DFT results

DFT-PBE run on YZnSi in P-62m, hexagonal finished: volume = 19.2 Å³/atom
MACE-MPA-0 (machine-learned potential) run on Ca2MgPbGe2 in P-4m2, tetragonal, (110) biaxial strain, ε = -1.2% finished: volume = 27.7 Å³/atom
DFT-PBE run on ordered Sn0.375Si0.625 in P3m1, trigonal finished: volume = 25.9 Å³/atom
DFT-PBEsol run on Ga2Al2PAs3 in P-4m2, tetragonal finished: volume = 22.1 Å³/atom
PBE+U run on ordered Zr0.25Ti0.75O2 in P3m1, trigonal finished: volume = 26.7 Å³/atom
DFT-PBE run on Cd3GaN in Pm-3m, cubic finished: volume = 19.9 Å³/atom
DFT-PBEsol run on Hf3Si3N8 in P-6, hexagonal finished: volume = 13.4 Å³/atom
DFT-PBEsol run on Ru4IrNi3 in Fmm2, orthorhombic finished: volume = 12.5 Å³/atom
LAK run on rock-salt ScN, (001) biaxial strain, ε = +1.2% finished: volume = 11.9 Å³/atom; vs expt.: unstrained ScN (Fm-3m): volume 10.94 Å³/atom (diffraction)
DFT-PBEsol run on CdMnSSe in R3m, rhombohedral finished: volume = 19.3 Å³/atom
DFT-PBEsol run on tetragonal BaCu2S2, +2% axial strain in the [100] direction finished: volume = 18.5 Å³/atom; vs expt.: unstrained BaCu2S2 (Pnma): volume 19.51 Å³/atom (diffraction)
PBE+D3(BJ) run on WMo2ReS8 in P3m1, trigonal, (0001) biaxial strain, ε = -1% finished: volume = 16.9 Å³/atom